Compound & Space group & Case & Functional & Remark & Maximum site-projected spin moment [μB] & lab value \\
\hline
TiVO₄ & No. 26 & +0.75% biaxial strain in the (001) plane & MS2 & - & 1.036 & - \\
Co₃BSbO₇ & No. 8 & - & r2SCAN meta-GGA & - & 2.680 & - \\
MoF₅ (molybdenum pentafluoride) & No. 12 & - & HSEsol & - & 0.848 & - \\
Hf4Fe4Cu2Rh2AlIn3 & Fmm2 & +1% biaxial strain in the (001) plane, other dimensions held & HSE06 hybrid DFT & doubtful & 2.784 & - \\
WRhCoCu & No. 216 & - & DFT (PBEsol) & doubtful & 0.439 & - \\
Sr₂FeCuO₄ & No. 12 & at 3 GPa & DFT (PBEsol) & - & 2.360 & - \\
ludlockite PbFe₄As₁₀O₂₂ & - & +1% biaxial strain in the (001) plane & r2SCAN+rVV10 & not the ground state & 4.084 & - \\
ZrVSi₂O₇ & No. 5 & spins alternating (001) planes & HSE06 hybrid DFT & - & 2.663 & - \\
CsUAuTe₃ & No. 63 & - & HSEsol & - & 2.050 & - \\
TiTaO₄ & No. 13 & - & HSE06 hybrid DFT & - & 0.764 & - \\
FeSbO4 & I41md & - & DFT-LDA & - & 3.545 & - \\
alpha-nickel molybdate & - & - & r2SCAN+rVV10 & - & 1.654 & ordered moment = 1.62 μB (for Ni, 1.5 K, neutron powder diffraction) \\
Ag₂Co₂TeO₆ & No. 12 & - & r2SCAN meta-GGA & - & 2.669 & - \\
Tl₂MnF₅ & No. 123 & - & HSE06 hybrid DFT & - & 3.765 & - \\
VW3Se6Te2 & P-6m2 & - & HSE06+D3(BJ) & - & 1.263 & - \\
La₂NiSnO₆ & No. 123 & - & r2SCAN meta-GGA & - & 1.674 & - \\